1. AsPdV₄ (P4/mcc): DFT (PBE) unit-cell parameter a 5.834 Å, unit cell dimension c 5.123 Å
2. CoMoSi (P-62m), +0.75% uniaxial strain along [11-20]: DFT (PBE) unit-cell parameter a 6.038 Å, unit cell dimension c 3.611 Å, D_calc 7.962 g/cm³, average nearest-neighbor distance 2.381 Å, min. Mo–1NN distance 2.510 Å, longest Mo bond length in the first coordination shell 3.163 Å
3. Cs2NiO2 (I4/mmm), -1.6% biaxial strain in the (001) plane: DFT (PBEsol) unit-cell parameter a 4.283 Å, unit cell dimension c 13.56 Å, D_calc 4.760 g/cm³, average nearest-neighbor distance 2.229 Å, min. Cs–1NN distance 3.048 Å, longest Cs bond length in the first coordination shell 3.070 Å; vs observed: unstrained Cs2NiO2 (I4/mmm): a = 4.407, c = 13.561 Å (298 K, powder X-ray diffraction)
4. Ga₂InN₄Sc (R3m): DFT (PBE) unit-cell parameter a 3.155 Å, unit cell dimension c 30.60 Å, D_calc 6.707 g/cm³, average nearest-neighbor distance 2.205 Å